Simulation summary

Calculations on GeBiTe3 (R-3) with rev-vdW-DF2 yield a volume of 33.6 Å³/atom.
With MACE-MPA-0 (machine-learned potential), we obtain for RhBaSbO6 (P-31c) a shear modulus (Hill average) of 28.89 GPa, a Young's modulus (Hill average) of 77.24 GPa, an elastic constant C11 of 164.3 GPa, an elastic constant C12 of 89.94 GPa, an elastic constant C13 of 40.37 GPa and an elastic constant C33 of 92.98 GPa.
With vdW-DF-cx, we obtain for NbHfN (P4/nmm) a formation energy of -1.39 eV/atom.
With vdW-DF3-opt2, we obtain for TiZr4C2Se (P-6m2) a volume of 16.7 Å³/atom.
Calculations on GaNiMo4S8 (F-43m) with MACE-MPA-0 (machine-learned potential) yield a longitudinal speed of sound in a polycrystal of 6.083 km/s, a transverse speed of sound in a polycrystal of 3.030 km/s and an elastic Debye temperature of 391.5 K.
Calculations on ZnNiY2 (P4/mmm) with HISS yield a volume of 21.0 Å³/atom.
Experimentally, unstrained PbSnO3 (Fd-3m) has a band gap of 2.8 eV (powder, UV-vis diffuse reflectance). With revPBE0, we obtain for lead metastannate (C2/m) (+1.5% (001) biaxial strain, out-of-plane dimension fixed) a calculated smallest direct gap of 3.985 eV.
With HSE06, we obtain for strontium hafnium selenide (Amm2) (fixed BaHfSe3 cell) a calculated smallest direct gap of 1.482 eV and a median energy of the optical transitions of 4.230 eV.